Simulation summary

ZnAlPO [P1] by r2SCAN+rVV10 → V/N 15 A^3/atom
GaHfSbO₆ [Pnc2, no. 30] by r2SCAN+rVV10 → heat of formation -2.5 eV atom⁻¹
LiZn2InTe4 [I-4], (110) surface by r²SCAN (remark: may be polar) → surface energy 0.4 J/m^2
MgMn2Rh2P4 [Cmcm] by r2SCAN+rVV10 → mass density 5.74 g/cc, energy relative to competing phases 116 meV atom⁻¹, E_coh 4.47 eV atom⁻¹, density of states at the Fermi level 0.28 per eV per atom
SiS₂ [P1̄, no. 2] by the learned potential PET-MAD, at its own relaxed structure and not DFT's → mean atomic volume of the MLFF-optimized structure 26.69 A^3/atom, MLFF-predicted E_form after MLFF relaxation -0.731 eV atom⁻¹, MLIP energy above competing phases (MLIP-relaxed structures) 28 meV atom⁻¹; vs observed: SiS2 (I-42d): volume = 21.34 Å³/atom (diffraction); SiS2 (Ibam): formation enthalpy = -250 kJ/mol (298 K, thermochemical tables)
Mo₂CoNiPt₃ [P2₁/m, no. 11] by r²SCAN → heat of formation -0.2 eV atom⁻¹
LiNbVMoB6 [Pnma] by r²SCAN → bulk modulus K 252 GPa
PbOs₂O₆ [P3̄1m, no. 162] by r²SCAN → magnetic moment 0.0 Bohr magnetons per atom